First-principles data

r²SCAN run on Mg3Rh3Sn (R3m) finished: E_form = -0.47 eV atom⁻¹
r²SCAN run on phenacite-type zinc germanate finished: density ρ = 4.78 g/cm^3, decomposition energy (negative if stable) = 8 meV/atom, cohesive energy (E_coh) = 4.34 eV atom⁻¹; vs experimental value: density = 4.82 g/cm³ (hexagonal)
r²SCAN run on orthorhombic As2 Fe1 V1 (Pmc21) finished: modulus of elasticity in shear = 70 GPa, Young modulus = 166 GPa
r²SCAN run on black phosphorus (P) (Cmce), (010)-oriented surface finished: valence band maximum below the vacuum level = 4.78 eV
r²SCAN run on tetragonal Al5 Zr4 (I4/mmm), (110)-oriented surface finished: vacuum work function = 4.18 eV
r²SCAN run on trigonal Bi2 Li3 Y1 (P-3m1) finished: calculated energy band gap = 0.00 eV
r²SCAN run on monoclinic Ag2 Mg1 Se3 Si1 Te1 (Cm), (11-1)-oriented surface (remark: perhaps lowered by a distortion) finished: E_surf = 0.33 J/m²
r²SCAN+U run on Ruddlesden–Popper Sr4V3O10 finished: bulk elastic modulus = 157 GPa
r²SCAN run on monoclinic Ca3 Si2 Zn1 (P21/m) finished: E_form = -0.48 eV atom⁻¹
r²SCAN+rVV10 run on defect chalcopyrite mercury indium selenide, (102)-oriented surface finished: E_surf = 0.56 J/m²
phonons alone in r²SCAN, at 300 K run on rock-salt ScS (Fm-3m) finished: electron mean free path λ at 300 K (r2SCAN, with any SOC correction) = 2.8 nm, intrinsic (phonon-limited) resistivity ρ at 300 K = 31.76 μΩ-cm; vs experimental value: resistivity = 20 μΩ cm (300 K)
derived from displacements and Berry phases for the dielectric response (r²SCAN) run on Mn3PaO6 (P1) finished: mean polar phonon frequency = 236 cm^-1
r²SCAN with the gap of HSE06, with independent particles run on monoclinic C1 O1 Pr1 (C2/m) finished: film k at 193 nm = 0.99, film refractive index at 193 nm = 2.96
r²SCAN run on cubic Mn1 Ni2 Si1 (Fm-3m), (311)-oriented surface (remark: perhaps lowered by a distortion) finished: E_surf = 1.93 J/m²
HSE06 run on orthorhombic calcium ferrite (Cmcm) finished: calculated smallest direct gap = 3.31 eV; vs experimental value: CaFe2O4 (Pnma): band gap = 1.9 eV (p-type)
r²SCAN+rVV10 run on monoclinic Ag1 Ga1 Po3 Zn1 (Cm) finished: E_form = -0.14 eV atom⁻¹